Calculated properties

Q: What does LDA give for cubic NiIr in Pm-3m, No. 221?
A: The computed E_gap is 0.00 eV.

Task: estimate the mTASK result for tetragonal InScAg2S4 in I-4, No. 82 (strained +3.6% in shear between [001] and [100]).
Answer: computed E_gap 2.66 eV

Task: estimate the PBEsol result for trigonal ZnHgCd4S6 in P3m1, No. 156.
Answer: computed E_gap 0.63 eV

Q: What does rMGGAC give for tetragonal Al2Se5 in I4/m, No. 87?
A: The computed E_gap is 2.24 eV.

Q: What does HSE06 give for WC-type molybdenum phosphide (strained +3.6% in shear between [11-20] and [0001])?
A: The computed E_gap is 0.00 eV.
Experiment gives unstrained MoP (P-6m2) a band gap of 0 eV (a metal, no gap).

Task: estimate the GW (G0W0 from r2SCAN) result for trigonal ordered PbSe0.5Te0.5 in P-3m1, No. 164.
Answer: computed E_gap 1.37 eV
Measurements on PbSe0.5Te0.5 (alloy, Fm-3m) find a band gap of 0.3 eV (300 K, optical gap).

Task: estimate the LC-ωPBE result for In2AlAsSb2 in P3m1 (+2% biaxial strain in the (0001) plane, other dimensions held).
Answer: computed E_gap 4.45 eV

Q: What does PBEsol give for rhombohedral ZnGeN2 (zinc germanium nitride) in R-3m, No. 166 (constrained to the ZnSiN2 lattice)?
A: The computed E_gap is 1.29 eV.
Experiment gives unstrained ZnGeN2 (Pna21) a band gap of 3.2 eV.

Q: What does rev-vdW-DF2 give for cubic Ag2Zn6B in Fm-3m, No. 225?
A: The computed E_gap is 0.00 eV.

Q: What does HSE12s give for L12 titanium trialuminide in Pm-3m, No. 221 ([110] axis strained uniaxially by +0.5%)?
A: The computed E_gap is 0.00 eV.
Measurements on unstrained TiAl3 (phase not stated) find a band gap of 0 eV (metallic, no gap).

Q: What does PBEsol+SOC give for hexagonal Mn3Sn in P63/mmc?
A: The computed E_gap is 0.00 eV.
When it is measured, the band gap is 0 eV (a metal, no gap).

Q: What does HSE06 give for monoclinic Al2Ga3AsN2P2 in Cm, No. 8?
A: The computed E_gap is 0.27 eV.